DFT results

With r2SCANh, we obtain for Heusler Ni2MnSn a ΔHf of -0.3 eV per atom. Experiment gives Ni2MnSn (Fm-3m) a formation enthalpy of -118.8 kJ/mol (298 K, direct reaction calorimetry).

Calculations on galena (lead sulphide) (Fm-3m, cubic) with PET-OMat (a learned potential that was trained on PBE), at its own relaxed structure and not DFT's yield a ΔHf of -0.5 eV per atom. Experimentally, it has a formation enthalpy of -98.3 kJ/mol, or -0.509 eV/atom (galena, 298.15 K).

With revPBE+D3, we obtain for BaSn2S5 (Pccn, orthorhombic) a ΔHf of -1.0 eV per atom.

With r2SCAN+D4, we obtain for C15 NdPt2 a ΔHf of -1.1 eV per atom. In the lab, NdPt2 (Fd-3m) shows a formation enthalpy of -293.8 kJ/mol (powder, direct synthesis calorimetry).

With RPBE, we obtain for tetragonal Cr5Si3 a ΔHf of -0.3 eV per atom. In the lab, it shows a formation enthalpy of -64 kcal/mol (298 K).

With optB88-vdW, we obtain for zincblende boron phosphide (F-43m, cubic) a ΔHf of -0.5 eV per atom. Measurements on it find a formation enthalpy of -115 kJ/mol (give or take 0.024, from β-rhombohedral boron and white phosphorus, at 298 K, by fluorine combustion calorimetry).

Calculations on t-sodium thioantimonate with r2SCAN, corrected for spin-orbit coupling yield a ΔHf of -0.9 eV per atom.

With PBEsol, we obtain for rock-salt BaSe (Fm-3m) a ΔHf of -2.1 eV per atom. In experiments on it, the formation enthalpy is -364 kJ/mol (cubic).